Computed values

MoTe2 [P21/m] by rev-vdW-DF2 -> DOS within ~0.4 eV of EF 0.371 states/eV per atom
In3Ga2P3As2 [Cm], neutral As monovacancy (next to 3 Ga and 1 In), 30-atom cell, from the pure elements by GGA-PBEsol -> formation enthalpy 3.02 eV
HfSTe, 2D sheet by GGA-PBEsol (remark: doubtful) -> WF 4.69 eV
CoNi2Si6 [Immm], neutral Si vacancy (next to 2 Co and 2 Ni), 36-atom cell, from the pure elements by PET-OMat-S (machine-learned potential) -> formation enthalpy 1.71 eV
(001) Fe4Co surface [C2/c], 6.6 Å film by r²SCAN (remark: doubtful) -> DOS within ~0.2 eV of EF 1.885 states/eV per atom
(001) cubic ZrN surface, 18.2 Å film by r²SCAN -> WF 2.11 eV; vs measured: ZrN (Fm-3m): work function = 3.9 eV
Ga3AlAs4 [Cm] by HSE06@PBE -> calculated smallest direct gap 1.063 eV; vs measured: Ga0.75Al0.25As (alloy, F-43m): band gap = 1.81 eV (film, 300 K, direct, reflectivity)
(10-10) wurtzite CdSe surface, 3.7 Å film by HSE -> calculated smallest direct gap 2.640 eV; vs measured: bulk CdSe (P63mc): band gap = 1.73 eV (bulk)
(010) NbVP2 surface [Imm2], 4.9 Å film by GGA-PBE -> DOS within ~0.2 eV of EF 0.963 states/eV per atom
In2SbAs [Cm], (010) surface, 20.1 Å film by LDA -> IP 4.71 eV
TiSnSe4 [P21/m], 2D sheet, 2 layers by LDA -> IP 5.73 eV
Ga2AlAs3 [P3m1] by PBE0 -> calculated widest gap in the density of states around EF 2.395 eV, calculated energy gap between occupied and unoccupied states 2.395 eV
δ-WN by GGA-PBEsol (remark: doubtful: it includes the strain energy of another functional's geometry) -> E_f -0.28 eV atom⁻¹; vs measured: formation enthalpy = -24.5 kJ/mol (δ, WC-type, 298 K)
γ-TiCu by GGA-PBE (remark: doubtful: it includes the strain energy of another functional's geometry) -> E_f -0.13 eV atom⁻¹; vs measured: formation enthalpy = -22.25 kJ/mol (calorimetry)
(11-20) layered hexagonal AlN surface [P63/mmc], 13.2 Å film by RPBE -> IP 4.44 eV; vs measured: AlN (P63mc): ionisation energy = 9.5 eV (air-exposed epitaxial film, unchanged after sputter and anneal, synchrotron ARUPS)
Sb, (11-20) film, about 11 Å thick by GGA-PBEsol -> unit cell dimension a 4.448 Å, lattice constant b 6.203 Å, average nearest-neighbor distance 2.840 Å, thickness between the outermost atoms 8.373 Å
GaAl5As6 [Cm] by GGA-PBE -> E_f -0.45 eV atom⁻¹
HgCdSe2 [P3m1] by Stillinger-Weber (force field) -> volume per atom 27.9 Å³ per atom
Ti2PdAu [Pmm2], Ga substituting for Au, 25% Ga by GGA-PBE -> DOS within ~0.4 eV of EF 1.091 states/eV per atom
PtPdSe2S2 [Pc], 2D sheet, 1 layer by rev-vdW-DF2 -> E_f -0.24 eV atom⁻¹
ZrSi4GeN8 [I-4] by GFN1-xTB (tight binding) (remark: doubtful) -> directionally averaged hole effective mass (harmonic mean) 7.675 m0
WSO6 [R-3] by GGA-PBE -> volume per atom 10.3 Å³ per atom
CsCNS [Pnma] by MACE-MPA-0+D3(BJ) (machine-learned potential) -> volume per atom 26.2 Å³ per atom; vs measured: volume = 26.31 Å³/atom (diffraction)
InTe, (110) surface slab, about 11 Å thick by WC (remark: doubtful) -> DOS within ~0.2 eV of EF 0.503 states/eV per atom
Rh, (311) surface slab, about 11 Å thick, with Co for the outermost Rh by r²SCAN -> net magnetic moment μ 0.64 μB/atom
SnO2 [P6222] by GGA-PBE -> E_f -1.26 eV atom⁻¹; vs measured: SnO2 (tetragonal, P42/mnm): formation enthalpy = -577.6 kJ/mol (298.15 K)
WMoS2Te2 [Cm] by PET-MAD-S 1.6+D3(BJ) (machine-learned potential) (remark: without LO-TO splitting) -> highest phonon wavenumber at q = 0 (without LO–TO splitting) 390 1/cm
Pd2As3P [P1] by GGA-PBEsol -> E_f -0.27 eV atom⁻¹
Fe4Cu2PtNi [Amm2] by EAM (force field) -> transverse acoustic velocity vT in polycrystalline form 1.968 km s⁻¹, θD from elastic constants 290.8 K
Ge6SnSi [Pm] by GGA-PBEsol -> volume per atom 23.8 Å³ per atom
TaWMoP3 [P3m1], S replacing P (next to 3 Ta and 3 W), 1 in 12 by r²SCAN -> DOS within ~0.4 eV of EF 0.417 states/eV per atom
Hf4SiGe3O16 [P-43m] by r2SCAN0 -> calculated bandgap 7.26 eV